Comparing methods with experiment: volume

### Sm(HCO2)3 (R3m)
| source | value | notes |
|---|---|---|
| r2SCAN | 9.85 Å³/atom | calculated |
| r2SCAN+rVV10 | 9.74 Å³/atom | calculated |
| expt. | 9.81 Å³/atom | 293 K, diffraction |

### K3Ag3Ta2S8 (C2/c)
| source | value | notes |
|---|---|---|
| r2SCAN+rVV10 | 26.94 Å³/atom | calculated |
| expt. | 25.37 Å³/atom | diffraction |

### C6H9N5O4 (P-1)
| source | value | notes |
|---|---|---|
| r2SCAN+rVV10 | 8.86 Å³/atom | calculated |
| expt. | 9.39 Å³/atom | 298 K, diffraction |

### InBF4 (Pnma)
| source | value | notes |
|---|---|---|
| r2SCAN | 15.4 Å³/atom | calculated |
| r2SCAN+rVV10 | 14.75 Å³/atom | calculated |
| expt. | 16.09 Å³/atom | diffraction |

### C6H12N4OS (P-1)
| source | value | notes |
|---|---|---|
| r2SCAN+rVV10 | 8.85 Å³/atom | calculated |
| expt. | 9.28 Å³/atom | 100 K, diffraction |

### K4ZnBi2 (C2221)
| source | value | notes |
|---|---|---|
| PET-OMat-S (machine-learned potential) | 42.89 Å³/atom | calculated |
| r2SCAN | 41 Å³/atom | calculated |
| PBEsol | 39.64 Å³/atom | calculated |
| WC | 39.45 Å³/atom | calculated |
| r2SCAN+rVV10 | 39.82 Å³/atom | calculated |
| expt. | 40.82 Å³/atom | 293 K, diffraction |

### Np(IO3)4 (P42/n)
| source | value | notes |
|---|---|---|
| r2SCAN+rVV10 | 14.87 Å³/atom | calculated |
| expt. | 15.23 Å³/atom | 193 K, diffraction |

### C2H8Co2O8P2 (P21/c)
| source | value | notes |
|---|---|---|
| r2SCAN+rVV10 | 9.1 Å³/atom | calculated |
| expt. | 9.31 Å³/atom | 293 K, diffraction |

### EuGe2-type BaSi2
| source | value | notes |
|---|---|---|
| PBEsol | 24.45 Å³/atom | calculated |
| PBE | 25.56 Å³/atom | calculated |
| r2SCAN | 25.52 Å³/atom | calculated |
| LDA | 24.03 Å³/atom | calculated |
| HSEsol | 24.69 Å³/atom | calculated |
| MS0 | 25.64 Å³/atom | calculated |
| HSE06 | 25.39 Å³/atom | calculated |
| TM | 24.4 Å³/atom | calculated |
| expt. | 25.20 Å³/atom | diffraction |

### C6H14N8O10S (C2/c)
| source | value | notes |
|---|---|---|
| r2SCAN+rVV10 | 8.68 Å³/atom | calculated |
| expt. | 9.13 Å³/atom | 150 K, diffraction |

### Cu2C4N2H3SCl (P-1)
| source | value | notes |
|---|---|---|
| r2SCAN+rVV10 | 11.73 Å³/atom | calculated |
| expt. | 12.34 Å³/atom | 298 K, diffraction |

### C2H16B9N (P21)
| source | value | notes |
|---|---|---|
| r2SCAN+rVV10 | 8.53 Å³/atom | calculated |
| rVV10 | 8.511 Å³/atom | calculated |
| PET-OMat-S+D3(BJ) (machine-learned potential) | 8.659 Å³/atom | calculated |
| expt. | 8.97 Å³/atom | 293 K, diffraction |